Computed values

Crystal & Symmetry & Case & Method & Result & lab value \\
\hline
InPb & R-3m, no. 166 & - & GGA-PBE & density 8.953 g/cm³; mean distance to the nearest neighbour 3.468 Å; lattice constant a 3.497 Å; lattice constant c 16.92 Å; mean distance from the Pb site to its 12 nearest neighbours 3.483 Å & - \\
O6SnSr2Ti & I4/m, no. 87 & -1.5% biaxial (100) strain at constant perpendicular cell length & GGA-PBEsol & lowest optical phonon at the zone centre (negative if imaginary) -66.40 cm⁻¹; mean electronic relative permittivity 4.929; long-wavelength refractive index (mean over directions) 2.220 & - \\
GaIn3P4 & Cm, no. 8 & +1% biaxial (100) strain at constant perpendicular cell length & GGA-PBE & calculated smallest direct gap 0.402 eV & In0.75Ga0.25P (P63mc): band gap = 1.6 eV (nanostructure, 10 K, photoluminescence assigned to band-to-band emission) \\
ZrTi3Si4 & Pm & -3% biaxial strain in the (001) plane, other dimensions held & GGA-PBE & density of states within about 0.2 eV of the Fermi level 0.307 states/eV per atom; energy relative to the unstrained cell 34.12 meV/atom; mean in-plane stress, positive in tension -12.11 GPa & - \\